Computed values

As measured, unstrained Cl5 O4 Re2 (P1) has a volume of 22.82 Å³/atom (diffraction). Cl5 O4 Re2 (space group P1) ((001) in-plane biaxial strain of +0.75%) was studied in r²SCAN+rVV10, where its V/N equals 21 A^3/atom.
Within GGA-PBEsol, Al2AsSb (space group P-4m2) is found to have a V/N of 26 A^3/atom.
Within PET-OMat-S (machine-learned potential), Cs2NaGaF6 (space group Fm-3m) is found to have a V/N of 17 A^3/atom.
Within r²SCAN, Ga1 Re3 (space group Cmcm) (pressure: 6 GPa) is found to have a V/N of 14 A^3/atom.
Al2 As3 In3 P2 (space group R3m) was studied in r²SCAN, where its V/N equals 25 A^3/atom.
Within Tersoff (force field), Ge1 Si5 (space group Cm) ((001) in-plane biaxial strain of +1.2%) is found to have a V/N of 23 A^3/atom.
Within r²SCAN, luzonite-type In0.25Ga0.75As is found to have a V/N of 24 A^3/atom.
C3 Ge1 Si4 (space group Amm2) was studied in r²SCAN, where its V/N equals 13 A^3/atom.
Within EAM (force field), Ag1 Al3 Cu1 (space group P3m1) is found to have a V/N of 17 A^3/atom.
Experimentally, O2 Sn1 (P42/mnm) has a volume of 11.91 Å³/atom (diffraction). Within MACE-MPA-0+D3(BJ) (machine-learned potential), O2 Sn1 (space group C2/c) is found to have a V/N of 15 A^3/atom.
Within GGA-PBE, Ag1 B2 Li1 Si2 (space group P-3m1) is found to have a V/N of 14 A^3/atom.
AgInV2O6 (space group P4/mmm) (at 8 GPa) was studied in PET-OMat-S (machine-learned potential), where its V/N equals 11 A^3/atom.
Within PET-OMat-S (machine-learned potential), O8 Ta1 W2 (space group Amm2) (under uniaxial strain of +0.8% in the [010] direction) is found to have a V/N of 12 A^3/atom.
Al1 Ga1 O3 (space group Pnma) was studied in MACE-MPA-0 (machine-learned potential), where its V/N equals 10 A^3/atom.
Within GGA-PBEsol, Zr2CN (space group C2/c) is found to have a V/N of 12 A^3/atom.
MgLu2Ga (space group Fm-3m) was studied in GGA-PBEsol, where its V/N equals 22 A^3/atom.
Within LDA, Ge1 S4 Sb2 (space group R3m) is found to have a V/N of 22 A^3/atom.
Co1 Cu1 W1 (space group P3112) was studied in GGA-PBEsol, where its V/N equals 12 A^3/atom.
Experimentally, unstrained Se1 Zn1 (F-43m) has a volume of 22.76 Å³/atom (diffraction). Se1 Zn1 ((111) in-plane biaxial strain of +2%) was studied in PET-OMat-S (machine-learned potential), where its V/N equals 24 A^3/atom.
Within RPBE, GaAlP2 (space group P-4m2) (+1% biaxial strain in the (001) plane) is found to have a V/N of 22 A^3/atom.
Within GGA-PBEsol, Ge2 O8 Si1 Sn1 (space group Cmm2) is found to have a V/N of 10 A^3/atom.
ordered Mo0.5W0.5S2 (space group P-6m2) was studied in PBE+D3(BJ), where its V/N equals 17 A^3/atom.
When Bi (R-3m) is measured, the volume is 35.38 Å³/atom (diffraction). Bi (space group P4/nmm) was studied in WC, where its V/N equals 33 A^3/atom.
Within GGA-PBEsol, Ba2 La1 O6 Ta1 (space group R-3) ((0001) in-plane biaxial strain of +1%) is found to have a V/N of 16 A^3/atom.